Task: estimate the PET-MAD-S 1.6 (machine-learned potential) result for Y3CdGaS7 (P63).
Answer: bulk modulus B0 57 GPa

Task: estimate the DFT-PBE result for smithsonite (zinc(II) carbonate) (#167).
Answer: maximum phonon frequency at Γ (simulation cell) 1370 cm-1

Task: estimate the DFT-PBE result for the (010) surface of Ge2BiSbTe5 (Cm) (12.1 Å film).
Answer: electron affinity χ 3.82 eV

Task: estimate the DFT-PBEsol result for VNbS4 (#65).
Answer: formation enthalpy -0.90 eV atom⁻¹

Q: What does HSE06@PBE give for the (11-20) surface of PbSnSTe (R3m) (6.6 Å film)?
A: The electron affinity χ is 3.91 eV.

Q: What does DFT-HSE06 give for ordered MoSe0.5Te1.5 (#156)?
A: The calculated maximum bandgap in the neighbourhood of the Fermi energy is 1.035 eV and the calculated E_gap (HOMO-LUMO) is 1.035 eV.

Q: What does DFT-PBE give for a (110)-oriented ordered Mg0.75Zn0.25O surface (#123) (6.3 Å film)?
A: The calculated band gap is 2.32 eV.

Task: estimate the DFT-r2SCAN result for a (110)-oriented body-centered cubic radium surface (7.2 Å film).
Answer: N(E) within ~0.2 eV of EF 1.202 states/eV per atom

Q: What does DFT-PBE give for InGaBi2 (P3m1) (remark: doubtful)?
A: The N(E) within ~0.2 eV of EF is 0.098 states/eV per atom.

Task: estimate the DFT (LDA) result for a (11-20)-oriented CaPbS2 surface (#166) (4.1 Å film).
Answer: electron affinity χ 2.70 eV

Task: estimate the DFT-PBEsol result for the (100) surface of TaNbP2 (Imm2) (8.3 Å film).
Answer: surface energy per unit area 3.06 J/m²

Q: What does DFT-PBE give for a (101)-oriented LaMn2Si2 surface (#139) (7.5 Å film)?
A: The N(E) within ~0.2 eV of EF is 0.831 states/eV per atom, the spin polarization near EF is -5.02 % and the largest single-site spin moment (m_max) is 2.800 μ_B.

When undoped SnS1.25Se0.75 (alloy, P-3m1) is measured, the optical gap is 1.71 eV (300 K, piezoreflectance).
Q: What does DFT-HSE06 give for a neutral sulfur-on-tin antisite defect (S_Sn) (next to 3 S and 3 Se) in ordered SnS1.25Se0.75 (#160) (24-atom cell)?
A: The calculated maximum bandgap in the neighbourhood of the Fermi energy is 1.468 eV and the calculated E_gap (HOMO-LUMO) is 1.468 eV.

Task: estimate the rev-vdW-DF2 result for TaMoSe4 (P-6m2).
Answer: unit-cell edge length a 3.377 angstrom and cell length c 12.94 angstrom

Task: estimate the DFT-r2SCAN result for the (110) surface of 3C-SiC (F-43m) (9.2 Å film, hydrogen-capped) (remark: doubtful: it includes the strain energy of another functional's geometry).
Answer: surface energy referenced to the bulk and molecular H2 -0.022 J/m²

Task: estimate the MACE-MPA-0 (machine-learned potential) result for LuTiB4 (Immm).
Answer: formation enthalpy -0.80 eV atom⁻¹